With PET-OMat-S (machine-learned potential), we obtain for Ti2V2Si3Pd (Pmmm) a lowest zone-center optical phonon frequency (negative if imaginary) of 105.7 cm-1.
With PET-OMat-S (machine-learned potential), we obtain for orthorhombic ordered Ge0.5Si0.5O2 (#65) a volume per atom of 8.9 Å³/atom.
With r2SCAN+rVV10, we obtain for tetragonal MgSnS2 (#129) (at 4 GPa) a ΔV/V_0 of -14.73 %.
With DFT-PBE, we obtain for monoclinic Pb5CdTe6 (#12) ([010] axis strained uniaxially by +1.5%) a cell parameter a of 23.67 Å, a b-axis lattice constant of 4.665 Å, a c-axis lattice parameter of 7.926 Å, a mass density of 7.688 g cm⁻³, a mean nearest-neighbor separation of 3.197 Å and a shortest Cd–neighbor distance in the first coordination shell of 3.109 Å.
Calculations on Mg5HgS6 (P3m1) with WC (remark: doubtful: it includes the strain energy of another functional's geometry) yield a formation energy per atom of -1.22 eV per atom.
Calculations on rhombohedral ordered Sn0.25Si0.25Ge0.5 (#160) (under biaxial strain of +0.8% in the (0001) plane) with MACE-MPA-0 (machine-learned potential) yield a volume per atom of 25.5 Å³/atom.
With vdW-DF2, we obtain for tetragonal HfO2 ([100] axis strained uniaxially by +0.8%) a volume per atom of 12.0 Å³/atom. Experimentally, unstrained HfO2 (P21/c) has a volume of 11.53 Å³/atom (diffraction).
Calculations on a sheet of Bi2InSbTe6 (+0.5% biaxial strain in its plane) with DFT-PBE (remark: doubtful) yield an ionization potential of 5.18 eV.
With DFT-r2SCAN, we obtain for monoclinic ordered Hf0.5Ti0.5O2 (#8) (+3% biaxial strain parallel to (010), zero out-of-plane strain) (remark: doubtful) a hole conductivity effective mass (directional harmonic mean) of 4.938 m₀.
With DFT-PBEsol, we obtain for orthorhombic CsGeI2Br (#47) (+1.6% biaxial strain parallel to (001), zero out-of-plane strain) a strain energy E_s of 2.880 meV per atom and an average in-plane stress (tensile positive) of 0.770 GPa.
With DFT-PBEsol, we obtain for C14 TiFe2 (under biaxial strain of +2% in the (11-20) plane) an out-of-plane strain normal to (11-20) of -1.784 %.
Calculations on Ti2TaVO8 (Cmm2) with PBE+U yield a maximum atom-resolved spin moment of 1.778 μ_B.
Calculations on B2 MgAg (#221) with DFT-PBE yield a volume per atom of 18.5 Å³/atom. When MgAg (Pm-3m) is measured, the volume is 18.16 Å³/atom (diffraction).
With Stillinger-Weber (force field), we obtain for orthorhombic Cd4SSe2Te (#25) a G_Hill of 28.55 GPa and a VRH Young's modulus of 72.20 GPa.
Calculations on hexagonal BiTaC2 (#186) with PBE+D3(BJ) yield a formation energy per atom of 0.79 eV per atom.
With DFT-PBE, we obtain for WMo7N8 (P3m1) (-3% biaxial strain in the (0001) plane) a mean density of states in a window of roughly ±0.4 eV centred on E_F of 0.452 states/eV per atom, a strain energy E_s of 38.03 meV per atom and an average in-plane stress (tensile positive) of -19.79 GPa.
With DFT-PBE, we obtain for tetragonal BaMn2As2 (#139) (AFM, alternating (100) planes) a mean density of states in a window of roughly ±0.4 eV centred on E_F of 0.347 states/eV per atom, a maximum atom-resolved spin moment of 3.477 μ_B and an E − E_FM (FM-initialized reference) of -239.8 meV per Mn atom. When BaMn2As2 (ThCr2Si2 type, I4/mmm) is measured, the ordered moment is 3.9 μB (for Mn).
Calculations on orthorhombic RuCo3Si8 (#65) with GFN1-xTB (tight binding) yield a volume per atom of 14.4 Å³/atom.
With DFT-r2SCAN, we obtain for ZrSn4S8Se2 (P3m1) a hole conductivity effective mass (directional harmonic mean) of 0.593 m₀.
Calculations on tetragonal BiCuSeO (#129) (at 2.5 GPa) with PET-OMat-S (machine-learned potential) (remark: without LO-TO splitting) yield a highest-frequency Γ mode without LO–TO splitting of 424 cm-1.
Calculations on Hg2Nb2O7 pyrochlore with HSE06+D3(BJ)-ATM yield a calculated band gap of 2.09 eV. As measured, it has a band gap of 1.8 eV.
With GW (G0W0@PBE), we obtain for orthorhombic ordered InCl0.5I0.5 (#38) (under biaxial strain of +3.6% in the (001) plane) a calculated E_g (direct) of 2.205 eV.
With AM05, we obtain for rhombohedral TlGaSSe (#160) a volume per atom of 22.4 Å³/atom.
Calculations on orthorhombic Mg2La (#63) with PET-MAD-S 1.6 (machine-learned potential) yield a volume per atom of 28.1 Å³/atom. Experiment gives Mg2La (Fd-3m) a volume of 28.14 Å³/atom (diffraction).
Calculations on cubic YPb3 (#221) with DFT-PBEsol yield a volume per atom of 27.6 Å³/atom. In experiments on it, the volume is 28.05 Å³/atom (diffraction).
Calculations on antifluorite Na2O ([111] axis strained uniaxially by -1.2%) with GW (G0W0@PBE) yield a calculated E_g (direct) of 3.488 eV.
Calculations on trigonal Ti2Si3C5 (#156) with DFT-PBE yield a formation energy per atom of -0.16 eV per atom.
With DFT-PBEsol, we obtain for orthorhombic ordered FeSe0.75Te0.25 (#25) (+2% biaxial strain parallel to (001), zero out-of-plane strain) a mean nearest-neighbor separation of 2.474 Å, a shortest Fe–neighbor distance in the first coordination shell of 2.413 Å and a largest Fe–ligand distance in the first coordination shell of 2.618 Å.
Calculations on cubic Y3TlZnP4 (#215) (at 2 GPa) with DFT-PBE yield a cell parameter a of 6.388 Å, a mass density of 4.207 g cm⁻³, a mean nearest-neighbor separation of 2.619 Å, a shortest Zn–neighbor distance in the first coordination shell of 2.494 Å, a largest Zn–ligand distance in the first coordination shell of 2.494 Å and a ΔV/V_0 of -4.539 %.
With DFT-PBE, we obtain for monoclinic Pb6HgZnSe8 (#10) a volume per atom of 29.5 Å³/atom.
Calculations on monoclinic GeSi2N4 (#6) (under biaxial strain of -3% in the (100) plane) with PBE+D3 (remark: doubtful) yield an electron band mass of 0.63 m₀.
With DFT-PBE, we obtain for a sheet of Sc2Sb2S3Te3 a calculated band gap of 0.86 eV.